At the rVV10 level, rhombohedral bismuth iodide (R-3) shows a bulk modulus K of 14 GPa. In the lab, BiI3 (R-3) shows a bulk modulus of 14 GPa (trigonal layered R-3, synchrotron XRD in diamond anvil cell).